r2SCAN+rVV10 gives RbInTe (rubidium indium telluride) (P63mc, No. 186) a formation energy of -0.70 eV per atom.

HSE06 gives Mg2ZnS3 (magnesium zinc sulfide) (Cmc21, No. 36) a computed band gap of 4.16 eV.

HSE06 predicts that Zn2Al3CrO8 (zinc aluminum chromium oxide) (R-3m, No. 166) has a computed least direct gap of 5.19 eV.

r²SCAN gives a (31-1)-oriented surface of BaGa4O7 (barium gallium oxide) (C2/c, No. 15) an ionization potential of 6.40 eV.

r²SCAN gives Mn5Al6 (Immm) a net magnetic moment of 1.29 μB per atom.

r2SCAN (on a learned potential's structures, which DFT didn't relax again where its forces were small, with any size correction from that potential's own relaxations) gives CoAs2O6 (P-31m, No. 162) a migration barrier for O by vacancies along the easiest path of 1.30 eV.

r²SCAN gives HfZr4C4 (hafnium zirconium carbide) (C2/m, No. 12) a net magnetic moment of 0.00 μB per atom.

r²SCAN gives MnZr3(P2O7)4 (P1, No. 1) a formation energy of -2.66 eV per atom.

r²SCAN gives SmSF (P4/nmm, No. 129) a volume of 17.2 Å³ per atom. As measured, SmSF (P4/nmm) has a volume of 17.18 Å³/atom (diffraction).

r²SCAN predicts that SrRh2B2 (Fddd) has a computed band gap of 0.00 eV.

r2SCAN+U+rVV10 predicts that Mn7Sb10O18Cl8 (P-1, No. 2) has a computed least direct gap of 2.16 eV.

r²SCAN predicts that Ba24Pt3Ti20O69(CO3) (P3m1, No. 156) has a formation energy of -3.14 eV per atom.

r²SCAN gives Fe3Rh4Ge (iron rhodium germanide) (P4/mmm, No. 123) (remark: the magnetic order is undecided) a largest atomic moment of 3.47 μB, a magnetisation of 0.43 T, a size of the spin polarisation at Fermi level of 37 % and a lead of parallel spins over the best other order of -1 meV per magnetic atom.

r²SCAN predicts that CuMg7(O2)8 (P-1, No. 2) has a formation energy of -1.66 eV per atom.

r2SCAN+rVV10 predicts that the (001) surface of Ca2AuN (Cmcm) has a surface energy of 0.82 J/m².

r²SCAN gives In12RhV3O28 (indium rhodium vanadium oxide) (P1, No. 1) a volume of 12.0 Å³ per atom.

LDA gives fluorite-type PtSn2 (Fm-3m, No. 225) a mean energy of a set of vacancies of 0.67 eV.

r²SCAN gives YMg11Ni (C2/m) a net magnetic moment of 0.00 μB per atom.

r²SCAN predicts that a neutral missing Cu atom (v_{Cu}) in CuGa2AsTe2 (I-4m2, No. 119) (copper-rich environment) has a formation energy of 0.11 eV.

r²SCAN predicts that Ba5V5O14 (barium vanadium oxide) (P-3m1, No. 164) has a bulk modulus of 102 GPa.

r²SCAN predicts that the Co-Ni compound Co17Ni12 (I-43m, No. 217) has a shear modulus of 63 GPa and a Young's modulus of 172 GPa.

r²SCAN predicts that NaPdH2 (P4/mmm) has an elongation of the equilibrium shape of 1, a flatness of the equilibrium shape of 1.33, a share of the equilibrium shape on its main form of face of 52 %, a mean surface energy of the equilibrium shape of 0.71 J/m², a formation energy of a 5 nm particle of -0.242 eV per atom and a sphericity of the equilibrium shape of 0.93.

r²SCAN gives BaB6 (Pm-3m) a net magnetic moment of 0.00 μB per atom.

HSE06+D3 gives Bi14Te13S8 (R3, No. 146) a formation energy of -0.33 eV per atom.